ordered SrZr0.5Ti0.5O3 (Pmm2, orthorhombic); DFT-r2SCAN; volume: 13 Å³/atom
TaSnS4, nanosheet, εyy = +1.5%, other strain components zero, y in-plane and ⊥ shortest lattice vector; DFT-PBEsol; density of states within about 0.2 eV of the Fermi level: 0.418 states/eV per atom; energy relative to the unstrained cell: 1.820 meV/atom; uniaxial stress, positive in tension: 1.067 N/m
MoWS4 (C2/m), -0.5% biaxial strain in the (100) plane; MACE-MPA-0+D3(BJ) (machine-learned potential); volume: 18 Å³/atom
PbHfH6 (C2/m), on the lattice of CaHfH6; DFT-r2SCAN; density of states within about 0.2 eV of the Fermi level: 0.073 states/eV per atom
nickel monosilicide (Pmmn, orthorhombic), -1.5% strain applied along the [001] axis; DFT-r2SCAN; density of states within about 0.2 eV of the Fermi level: 0.254 states/eV per atom; mean Fermi velocity: 6.112 10⁵ m/s; energy relative to the unstrained cell: 3.131 meV/atom; uniaxial stress, positive in tension: -6.043 GPa
ZrWN2 (P-6); SevenNet-l3i5 (machine-learned potential); shear modulus (Hill average): 44.79 GPa; Young's modulus (Hill average): 127.2 GPa; elastic constant C11: 304.1 GPa; elastic constant C12: 269.9 GPa; elastic constant C13: 203.3 GPa; elastic constant C33: 435.8 GPa
Mn3O4 (Fd-3m); DFT-PBEsol; net moment: 1.3 μB/atom; vs observed: Mn3O4 (body-centred tetragonal, I41/amd): saturation moment per atom = 0.264 μB (0 K)
Cu4Sc3GaO8 (P-3m1, trigonal); DFT-PBEsol; calculated smallest direct gap: 1.441 eV
wurtzite ZnTe (P63mc), -3% uniaxial strain along [0001], other dimensions held; DFT-PBEsol; energy relative to the unstrained cell: 9.687 meV/atom
ordered Si0.5Ge0.5 (P3m1, trigonal), external pressure of 2 GPa; DFT-PBE; lowest optical phonon at the zone centre (negative if imaginary): 54.00 cm⁻¹
rock-salt PbTe (Fm-3m), +1.2% uniaxial strain along [001]; DFT-PBEsol; volume: 34 Å³/atom; vs observed: unstrained PbTe (Fm-3m): volume = 33.36 Å³/atom (120 K, diffraction)
SbTaH8 (Pmmm, orthorhombic); PBE+D3(BJ); energy of formation: 0.3 eV/atom
rutile germanium oxide, +1% strain applied along the [001] axis; DFT-PBEsol; mean electron mass: 0.23 m_e
CoNi3Sn4 (P2/m, monoclinic); DFT-PBEsol; volume: 17 Å³/atom
VTa2NbN4 (P3m1); SCAN (remark: doubtful: it includes the strain energy of another functional's geometry); energy of formation: -0.9 eV/atom
Ba3HfZr2O9 (Cmmm, orthorhombic), in the Pb3HfZr2O9 lattice; HSE06@PBE; calculated band gap: 5.2 eV
GeC (P3m1); DFT-PBEsol; volume: 12 Å³/atom
TiCoSi (P-62m, hexagonal), +0.75% strain applied along the [0001] axis; optB88-vdW; density of states within about 0.2 eV of the Fermi level: 0.710 states/eV per atom
CuAsPCl (P3m1, trigonal); PBE+D3(BJ) (remark: doubtful); mean electronic relative permittivity: 18.01; long-wavelength refractive index (mean over directions): 4.244
titanium orthosilicate (Cmmm, orthorhombic); DFT-PBEsol; hole mass (harmonic mean over directions): 1.791 m_e; shear modulus (Hill average): 149.5 GPa; Young's modulus (Hill average): 375.6 GPa; Poisson's ratio (Hill average): 0.256; longitudinal speed of sound in a polycrystal: 10.35 km/s
ordered K1.5Na0.5SO4 (P-3m1, trigonal), external pressure of 5 GPa; PBE0@PBE; calculated band gap: 8.9 eV
CoPt3GeSi3 (Pm, monoclinic); PET-OMat-S (machine-learned potential); bulk modulus: 171 GPa
indium metal (Im-3m, cubic), -2% strain applied along the [111] axis; revPBE+SOC; density of states within about 0.2 eV of the Fermi level: 0.471 states/eV per atom; mean Fermi velocity: 14.43 10⁵ m/s
ordered Sr0.5Ca0.5RuO3 (Amm2, orthorhombic), -0.8% strain applied along the [001] axis; DFT-PBEsol; energy relative to the unstrained cell: 0.425 meV/atom; uniaxial stress, positive in tension: -1.281 GPa
TiMoTe4 (P2/m); rev-vdW-DF2; energy of formation: -0.4 eV/atom
RuPtNi2Al8 (C2, monoclinic); PET-OMat-S (machine-learned potential); bulk modulus: 89 GPa
scandium orthoaluminate (C2/m, monoclinic); rigid-ion Morse (force field); volume: 10 Å³/atom; vs observed: ScAlO3 (Pnma): volume = 9.30 Å³/atom (283 K, diffraction)
3R-tantalum(IV) sulfide (R3m, rhombohedral); DFT (LDA); density of states within about 0.2 eV of the Fermi level: 0.742 states/eV per atom; mean Fermi velocity: 2.784 10⁵ m/s; shear modulus (Hill average): 39.34 GPa; Young's modulus (Hill average): 98.55 GPa; elastic constant C11: 217.9 GPa; elastic constant C12: 72.08 GPa
VSnSe4, nanosheet, εyy = +2%, other strain components zero, y in-plane and ⊥ shortest lattice vector; DFT-r2SCAN (remark: doubtful); net moment: 0.2 μB/atom
cubic barium titanium oxide (Pm-3m, cubic); CHGNet 0.3.0 (machine-learned potential); volume: 13 Å³/atom; vs observed: volume = 12.86 Å³/atom (diffraction)
Sr6N2BiP (Fm-3m, cubic); DFT-PBE; density: 4.760 g/cm³; mean distance to the nearest neighbour: 2.801 Å; lattice constant a: 10.35 Å; mean distance from the P site to its 12 nearest neighbours: 3.658 Å
lithium metatantalate (Amm2, orthorhombic); DFT-PBE; energy of formation: -2.6 eV/atom; vs observed: LiTaO3 (rhombohedral, R3c): formation enthalpy = -1416 kJ/mol (powder, 298 K, oxide melt solution calorimetry with thermochemical cycle)